DFT results

| formula | symmetry | theory | result |
|---|---|---|---|
| tetragonal calcium tungsten oxide | - | PBEsol ΔSCF, scaled to measurement | energy of the first 4f→5d absorption band of Ce³⁺ 3.35 eV |
| Ca6HfO8 | Fm-3m | r²SCAN+U ΔSCF, scaled to measurement | energy of the first 4f→5d absorption band of Ce³⁺ 2.59 eV; Ce³⁺ 5d–4f emission energy 2.33 eV |